We ran MS2 on ordered Hf0.5Zr0.5 [Cmmm] and found that its electronic density of states near the Fermi level (within about 0.2 eV) is 1.550 states/eV per atom. When BaFe2P2O8 [P-1] is calculated with LDA+U, the magnetization M is 0.62 μ_B/atom. We ran GGA-PBEsol on ordered W0.75Mo0.25O3 [P4mm] and found that its cell volume per atom is 13.9 Å3/atom. When PdNiB [Pmn21] is calculated with GGA-PBEsol, the electronic density of states near the Fermi level (within about 0.2 eV) is 0.326 states/eV per atom. We ran r2SCAN0 on ordered Ge0.5Si0.5O2 [I41md] and found that its calculated band gap is 6.38 eV. We ran MACE-MPA-0 (machine-learned potential) on Li2Sb2O3Te3 [R3] and found that its lowest optical-branch frequency at the BZ center (negative for an imaginary mode) is -48.86 cm^-1. When cubic cesium tin triiodide [Pm-3m] is calculated with PBEsol0, the calculated band gap is 1.32 eV. We ran MACE-MPA-0 (machine-learned potential) on L12 SnPd3 and found that its compression modulus is 148 GPa. When wurtzite gallium(III) nitride is calculated with PET-OMat-S (machine-learned potential), the GH is 117.4 GPa, the Young's modulus (Voigt–Reuss–Hill average) is 286.8 GPa, the stiffness matrix element C11 is 341.5 GPa, the stiffness matrix element C12 is 105.3 GPa, the stiffness matrix element C13 is 70.03 GPa and the stiffness matrix element C33 is 368.8 GPa. Measurements on GaN (P63mc) find a shear modulus of 123 GPa (isotropic average of measured elastic constants), a Young's modulus of 308 GPa (single crystal), a C11 of 359.4 GPa (wurtzite, single crystal, 303 K, resonant ultrasound spectroscopy with laser-Doppler interferometry), a C12 of 145 GPa (298 K), a C13 of 106 GPa (wurtzite) and a C33 of 398 GPa (wurtzite). When Y2BiP3 [P-6m2] is calculated with GGA-PBEsol, the crystal density is 5.664 g/cm³, the average nearest-neighbor distance ⟨dNN⟩ is 2.841 Å, the cell length a is 3.927 Å, the lattice parameter c is 10.53 Å and the mean bond length between the Bi site and its 6 nearest neighbours is 2.938 Å. We ran HSE06@PBE on GaAl2BN4 [Fmm2] and found that its calculated band gap is 4.11 eV. When LaAgO2 [P63/mmc] (at 5 GPa) is calculated with BLYP, the calculated band gap is 3.00 eV.